DFT results

Crystal & Symmetry & Case & measured & Method & Remark & Atomic volume [Å^3/atom] \\
\hline
Heusler TiCo$_2$Sn & #225 & at a pressure of 3 GPa & TiCo2Sn (Fm-3m) at ambient pressure: volume = 13.91 Å³/atom (diffraction) & DFT (PBE) & - & 13.9 \\
In$_3$Ga$_2$AlSb$_6$ & #156 & ordering with P3m1 symmetry, 0% of pairs unlike & - & MACE-MPA-0 (machine-learned potential) & - & 32.9 \\
Mn$_3$Ir & #194 & - & - & DFT (PBE) & - & 11.7 \\
ordered Hf$_{0.75}$Zr$_{0.25}$O$_2$ & #111 & - & - & SevenNet-0 (machine-learned potential) & - & 11.4 \\
Ba$_2$SrTi$_3$O$_9$ & #99 & -2.4% equibiaxial strain in (001) & - & PET-OMAD-S (machine-learned potential) & - & 12.3 \\
CoPb$_2$TeO$_6$ & #225 & - & volume = 12.82 Å³/atom (diffraction) & DFT (PBE) & not the ground state & 13.2 \\
BaCoV$_3$O$_{10}$ & #2 & - & - & PBE+U & - & 14.0 \\
Pd$_4$Se & #114 & +1.5% uniaxial deformation along [001] & - & r2SCAN meta-GGA & - & 15.9 \\
rock-salt SiC & #225 & - & SiC (24-layer polytype, R3m): volume = 10.37 Å³/atom (diffraction) & non-SCC DFTB (tight binding) & - & 11.4 \\
Cu4ClI3 & Cm & at 1 GPa & - & DFT (PBEsol) & - & 23.8 \\
PbBe3O4 & P-62c & - & - & DFT (PBEsol) & - & 10.3 \\
CSi$_2$ & #164 & - & - & revPBE & - & 15.8 \\
AuInSn & #38 & -1% uniaxial deformation along [001] & - & PET-OMAD-S (machine-learned potential) & - & 24.0 \\
Mg$_2$HgS$_3$ & #156 & - & - & DFT (PBEsol) & - & 23.6 \\
IrSn$_2$ & #225 & - & volume = 21.22 Å³/atom (diffraction) & revPBE & - & 22.5 \\
In$_5$P$_2$As$_2$Sb & #44 & -1.5% equibiaxial strain in (001) & - & GFN1-xTB (tight binding) & - & 28.2 \\
CrB & Cmcm & +1.6% biaxial strain in the (001) plane & unstrained CrB (Cmcm): volume = 8.55 Å³/atom (diffraction) & SevenNet-l3i5 (machine-learned potential) & - & 8.5 \\
MgSnO$_3$ & #155 & - & - & SevenNet-l3i5 (machine-learned potential) & - & 11.7 \\
W3MoO12 & Pmm2 & -3% biaxial strain in the (001) plane & - & PET-OMat-S (machine-learned potential) & - & 13.9 \\
Ru$_3$Pt & #71 & - & - & DFT (PBEsol) & - & 14.3 \\
FeB-type TiSi & - & -1.6% uniaxial deformation along [010] & - & PET-OMat-S (machine-learned potential) & - & 14.9 \\
TiVCN & P4/mmm & - & - & PET-MAD-S 1.6 (machine-learned potential) & - & 9.3 \\
AgAl & #187 & +2.4% uniaxial deformation along [0001] & unstrained AgAl (R-3m): volume = 17.18 Å³/atom (diffraction) & DFT (PBE) & - & 17.1 \\
Ag$_3$CuNi$_2$Sn$_2$ & #115 & -1.6% equibiaxial strain in (001) & - & BLYP & doubtful: it relaxed to a cell whose proportions differ from the given one's by over 8% & 17.5 \\